Calculated properties

| formula | symmetry | system | theory | remark | result | expt. |
|---|---|---|---|---|---|---|
| InAlN2 | Pm | - | PBEsol | doubtful | CBM effective mass 0.33 mₑ | - |
| TaMoTe4 | P-6m2 | - | PBE | - | DOS within ~0.2 eV of EF 0.539 states/eV per atom | - |
| MoCoNiSi3 | R3m | under biaxial strain of +1.6% in the (0001) plane, other dimensions fixed | PBE | - | DOS within ~0.2 eV of EF 0.720 states/eV per atom | - |
| Ti5Nb2N7 | C2/m | ordering with C2/m symmetry, 48% of pairs unlike | PBEsol | - | DOS within ~0.4 eV of EF 0.437 states/eV per atom | - |
| Ga2Sb3N4As | Imm2 | - | rVV10 | doubtful | DOS within ~0.2 eV of EF 0.248 states/eV per atom | - |
| VHI | P63/mmc | - | MS2 | - | magnetic moment 1.00 μB per atom | - |
| 4H-carborundum | - | ε_biax = +2% in the (0001) plane | PBE | - | volume per atom 10.9 A^3/atom | unstrained SiC (R3m): volume = 10.33 Å³/atom (diffraction) |
| Hf6TiC7 | R-3m | - | PBEsol | - | volume per atom 12.0 A^3/atom | - |
| SbGaSe2Te | - | two-dimensional crystal | WC | doubtful | ionization energy 4.41 eV | - |
| TaW3Ag | Cm | uniaxial strain ∥ [001]: -1% | r2SCAN | - | strain energy per atom 1.878 meV per atom; longitudinal stress in uniaxial tension (+) or compression (−) -3.662 GPa | - |
| In2SeS | - | two-dimensional crystal, ε_biax = +1.2% in plane | r2SCAN+D4 | doubtful | electron affinity (EA) 4.39 eV | - |
| CrPSe4 | - | two-dimensional crystal, ε_biax = -1.2% in plane | PBEsol | - | avg. NN distance rNN 2.262 Å; out-of-plane distance between the outermost atoms 3.873 Å; smallest first-neighbour distance of selenium 2.192 Å; maximum distance from Se to its first-shell neighbors 2.516 Å | - |
| BaSnHf2O6 | P4/mmm | - | MACE-MPA-0 (machine-learned potential) | - | GH 77.32 GPa; polycrystalline Young's modulus (Hill) 201.0 GPa; elastic stiffness c11 305.7 GPa; elastic stiffness c12 99.69 GPa; elastic stiffness c13 95.30 GPa; elastic stiffness c33 314.6 GPa | - |
| LiH2OCl | Cmcm | - | PBEsol | doubtful | directionally averaged hole effective mass (harmonic mean) 1.341 mₑ | - |
| cubic perovskite strontium zirconium trioxide | - | - | PBE | - | CBM effective mass 0.51 mₑ | - |
| B3As2Sb | P3m1 | ε = -2.4% along [0001], all other strain components zero | PBEsol | - | strain energy per atom 8.657 meV per atom; longitudinal stress in uniaxial tension (+) or compression (−) -7.744 GPa | - |